Calculated properties

SnGeBi4Te8 (C2/m, no. 12) / PBE0 / calculated smallest direct gap 1.318 eV
GeSi3C4 (P3m1, no. 156), in the PbSi3C4 lattice / DFT (LDA) / calculated smallest direct gap 3.157 eV
InGaP2 (R3m, no. 160), in the InGaAs2 lattice / HSEsol / calculated smallest direct gap 0.842 eV [observed: unstrained InGaP2 (CuPt-ordered, R3m): band gap 1.8 eV (298 K, approximate, spontaneously ordered sample)]
MgSnZn2O4 (Cm, no. 8) / DFT-PBEsol / calculated smallest direct gap 1.290 eV
BiSb5Te9, atomically thin sheet / PBE+D3(BJ) / calculated smallest direct gap 0.920 eV
ruthenium(VIII) oxide (C2/c, no. 15), -0.75% (100) biaxial strain / rev-vdW-DF2 / calculated smallest direct gap 2.379 eV
β-cuprous chloride, +1% (0001) biaxial strain / DFT-PBE / calculated smallest direct gap 0.520 eV [observed: unstrained CuCl (F-43m): band gap 3.3 eV (approximate)]
zincblende zinc(II) selenide / HSE06@PBE / calculated smallest direct gap 2.392 eV [observed: band gap 2.8 eV (cubic)]
CsAuO2 (Cmcm, no. 63) / GLLB-SC / calculated smallest direct gap 3.197 eV
WMoSe4 (C2/m), -4.5% uniaxial strain along [010], other dimensions held / GFN1-xTB (tight binding) / calculated smallest direct gap 1.270 eV [observed: unstrained WMoSe4 (alloy, P63/mmc): smallest direct gap 1.56 eV (optical absorption at room temperature)]
In3Ga2AlAs6 (P-4m2) / PBE+D3(BJ) / calculated smallest direct gap 0.186 eV
CSi9 (I-4, no. 82), [100], [001] shear strain component = +4.5% / DFT-r2SCAN / calculated smallest direct gap 1.168 eV
MgTe3 (P-421m) / HSE06@PBE / calculated smallest direct gap 1.158 eV
Hf2ZrTiO8 (I-42m, no. 121) / DFT-HSE06 / calculated smallest direct gap 5.197 eV
Ta3SbO10 (Pmm2, no. 25) / optB88-vdW / calculated smallest direct gap 1.651 eV
Na2NbBiO6 (R3, no. 146) / DFT-PBEsol / calculated smallest direct gap 1.580 eV